{"compound": "SnSiO4", "space_group": "Pmn21", "system": "(100) surface, 9.0 Å film", "method": "rev-vdW-DF2", "ionization potential [eV]": 6.58}
{"compound": "Ir4ScSm", "space_group": "F-43m, cubic", "method": "DFT-r2SCAN", "largest single-site spin moment (m_max) [μB]": 5.289}
{"compound": "Bi2S3 (bismuth sulfide)", "space_group": "R-3m, rhombohedral", "system": "isolated sheet, layer count 3", "method": "r2SCAN+rVV10", "CBM depth below vacuum [eV]": 5.29}
{"compound": "Ta2O5 (tantalum pentoxide)", "space_group": "Pmmn, orthorhombic", "expt.": "Ta2O5 (phase not stated): band gap 4.2 eV (300 K)", "method": "DFT-PBE", "calculated bandgap [eV]": 2.30}
{"compound": "Ga3In4As7", "space_group": "Cm, monoclinic", "system": "neutral In monovacancy (V_In) (site 3 of 4), 42-atom supercell", "method": "DFT-PBEsol", "average outward displacement of the defect's nearest neighbors [Å]": -0.443, "maximum atomic displacement in the host lattice [Å]": 0.451}
{"compound": "silicon-I", "system": "(110) slab, 3.9 Å thick hydrogen-passivated film", "expt.": "bulk Si (diamond cubic, Fd-3m): band gap 1.1 eV", "method": "HSE06@PBE", "calculated bandgap [eV]": 2.87}
{"compound": "HgCdTe2", "space_group": "R3m, rhombohedral", "system": "(11-20) slab, thickness t = 9.2 Å", "method": "LAK", "CBM depth below vacuum [eV]": 3.92}
{"compound": "InPdLi2", "space_group": "F-43m, cubic", "system": "Ga atom occupying an In lattice site (Ga_In), 1 out of 8", "method": "PW91", "remark": "doubtful: it includes the strain energy of another functional's geometry", "substitution energy E_sub [eV]": -0.16}
{"compound": "Ge3Si3N8", "space_group": "C2", "system": "neutral N vacancy (site 2 of 4), 28-atom cell, from the pure elements", "method": "PBE+D3(BJ)", "remark": "doubtful: it includes the strain energy of another functional's geometry", "ΔEf [eV]": 3.17}
{"compound": "TlCr2", "space_group": "I4/mmm, tetragonal", "system": "(100) slab, thickness t = 6.1 Å", "method": "DFT-r2SCAN", "remark": "doubtful", "E_vac − EF [eV]": 4.41}
{"compound": "Al2B2N3P", "space_group": "Cm, monoclinic", "system": "(010) slab, thickness t = 6.7 Å", "method": "PBE+D3", "ionization potential [eV]": 4.92}
{"compound": "RuTiGe", "space_group": "P4/nmm, tetragonal", "system": "(001) slab, thickness t = 18.2 Å", "method": "DFT-PBE", "DOS within ~0.2 eV of EF [states/eV per atom]": 0.445}
{"compound": "ZnCdMg4As4", "space_group": "P1, triclinic", "system": "neutral Zn-on-As antisite defect (Zn_As) (next to 1 Cd and 6 Mg), 30-atom cell, chemical potentials of the pure elements", "method": "rSCAN", "remark": "doubtful: it includes the strain energy of another functional's geometry", "ΔEf [eV]": 3.37}
{"compound": "α-SnSe", "space_group": "Pnma", "system": "sheet, 2 layers", "expt.": "SnSe (orthorhombic (GeS-type, Pnma)): electron affinity 4.03 eV ((100) face, photoemission plus optical absorption)", "method": "rVV10", "CBM depth below vacuum [eV]": 3.73}
{"compound": "Al2NP", "space_group": "R3m, rhombohedral", "system": "(11-20) slab, thickness t = 10.3 Å", "method": "DFT-PBEsol", "CBM depth below vacuum [eV]": 4.15}
{"compound": "Heusler LiAg2Sn", "space_group": "Fm-3m", "system": "(110) surface, 6.9 Å film", "method": "DFT-PBEsol", "E_vac − EF [eV]": 4.27}